Calculations on orthorhombic In2GaP2As (Imm2) with r2SCAN meta-GGA yield a volume of 24.7 Å³ per atom.
Calculations on orthorhombic vanadium molybdenum silicide (VMo2Si6) (Fmmm) with DFT (PBE) yield a heat of formation of -0.46 eV per atom.
Calculations on rock-salt VC (Fm-3m) with DFT (PBE) yield a volume of 9.0 Å³ per atom. Measurements on VC (Fm-3m) find a volume of 9.14 Å³/atom (diffraction).
Calculations on orthorhombic RuTeSe (Pmn21) with DFT (PBEsol) yield an electron effective mass m* of 0.75 m_0.
With DFT (PBEsol), we obtain for β-quartz GeO2 (P6222) a volume of 16.4 Å³ per atom. In experiments on GeO2 (P42/mnm), the volume is 9.20 Å³/atom (diffraction).
With SevenNet-0 (machine-learned potential), we obtain for rhombohedral BaTiO3 (R3m) (+3% uniaxial strain along [0001]) an energy difference ΔE with respect to the unstrained lattice of 6.139 meV per atom and a uniaxial tensile stress (negative in compression) of 4.670 GPa.
Calculations on rhombohedral intermetallic PdAu (R-3m) (+1% biaxial strain in the (0001) plane) with DFT (PBEsol) yield a N(E) within ~0.2 eV of E_F of 0.662 states/eV per atom, an avg. Fermi velocity v_F of 4.987 10⁵ m/s, an energy difference ΔE with respect to the unstrained lattice of 2.560 meV per atom and a half-trace of the in-plane stress tensor (compression negative) of 2.544 GPa.
With GFN1-xTB (tight binding), we obtain for orthorhombic tantalum tungsten molybdenum selenide (TaW2MoSe8) (Pmm2) (+1% biaxial strain in the (010) plane) a N(E) within ~0.4 eV of E_F of 0.285 states/eV per atom, an energy difference ΔE with respect to the unstrained lattice of 2.136 meV per atom and a half-trace of the in-plane stress tensor (compression negative) of 1.784 GPa.
With PBE+D3, we obtain for tetragonal gallium aluminum phosphide (GaAlP2) (P-4m2) a hole conductivity effective mass (directional harmonic mean) of 0.271 m_0.
With GLLB-SC, we obtain for orthorhombic HfSi3O8 (Fmm2) a calculated band gap of 9.49 eV.
With PBE+D3(BJ), we obtain for tetragonal SiS2 (I-42d) a bulk modulus B_0 of 31 GPa.
Calculations on orthorhombic lead scandium niobium oxide (Pb2ScNbO6) (Amm2) with MACE-MPA-0 (machine-learned potential) yield a volume of 14.5 Å³ per atom.
Calculations on monoclinic iridium platinum nickel silicide (Ir2PtNiSi4) (Pm) (-1.2% uniaxial strain along [100]) with DFT (PBE) yield a maximum first-shell bond length around silicon of 2.809 Å and a mean lateral strain ε_lat of 0.385 %.
Calculations on rhombohedral HgZnSSe (R3m) (-1.2% uniaxial strain along [0001]) with PET-OMAD-S (machine-learned potential) yield a lowest zone-centre optic mode frequency (negative when imaginary) of 32.21 cm-1.
Calculations on hexagonal rubidium fluoride (RbF) (P63/mmc) with DFT (PBE) yield a volume of 28.5 Å³ per atom. Measurements on RbF (Fm-3m) find a volume of 22.43 Å³/atom (diffraction).
With HSE06@PBE, we obtain for tetragonal K2Mg2SbBi (P4mm) a calculated band gap of 1.35 eV.
Calculations on lanarkite-type Pb2MoO5 (-1% uniaxial strain along [010]) with DFT-LDA yield an electron effective mass m* of 1.04 m_0.
With PBE+D3(BJ), we obtain for hexagonal niobium sulfide (NbS2) (P63/mmc) a lowest zone-centre optic mode frequency (negative when imaginary) of 39.06 cm-1.
With DFT (PBEsol), we obtain for a sheet of WMoS4 (+0.75% uniaxial strain in its plane, at right angles to a shortest lattice vector) an electron affinity of 4.05 eV.
Calculations on Si3C2Ge (P3m1) (at 4 GPa) with DFT (PBEsol) yield a N(E) within ~0.2 eV of E_F of 0.250 states/eV per atom.
Calculations on AgSbF4 (Cmmm) with HSE06@PBE yield a calculated E_g^dir of 3.609 eV.
Calculations on trigonal lithium silver chloride (Li5AgCl6) (P-3m1) (-1.5% uniaxial strain along [1-100]) with PET-MAD-S 1.6 (machine-learned potential) yield a volume of 17.5 Å³ per atom.
With r²SCAN+rVV10, we obtain for monoclinic tungsten molybdenum oxide (WMoO6) (P21/m) an electron effective mass m* of 0.62 m_0.
With DFT-LDA, we obtain for MnCo2 (P-3m1) (at 2.5 GPa) a lowest zone-centre optic mode frequency (negative when imaginary) of 135.4 cm-1.
With PET-OMat-S (machine-learned potential), we obtain for tetragonal NaSr2SiI (P4mm) (-1% uniaxial strain along [001]) a lowest zone-centre optic mode frequency (negative when imaginary) of 40.82 cm-1.
With DFT-LDA, we obtain for rhombohedral AlBSb2 (R3m) (+2.25% biaxial strain in the (0001) plane, other dimensions held) a N(E) within ~0.2 eV of E_F of 0.038 states/eV per atom.
With DFT (PBEsol), we obtain for orthorhombic TlPbCl2Br (Pmma) a heat of formation of -0.98 eV per atom.
Calculations on LaTaO4 (P2/c) with DFT (PBEsol) yield a volume of 13.5 Å³ per atom. In the lab, LaTaO4 (Cmc21) shows a volume of 13.70 Å³/atom (diffraction).
With EAM (force field), we obtain for tetragonal intermetallic Fe3PtCo4 (P4/mmm) a C44 of 133.9 GPa and a ν_H of 0.341.
With PBE+D3(BJ), we obtain for hexagonal tungsten sulfide (WS2) (P63/mmc) (+0.8% biaxial strain in the (0001) plane) a static k value of 11.7.
With DFT (PBE), we obtain for NaGaSi2O6 (C2/c) (+2.25% uniaxial strain along [010]) a maximum first-shell bond length around gallium of 2.153 Å and a mean lateral strain ε_lat of -0.503 %.
Calculations on tetragonal barium calcium hafnium oxide (BaCaHf2O6) (P4/mmm) with SevenNet-l3i5 (machine-learned potential) yield a volume of 14.3 Å³ per atom.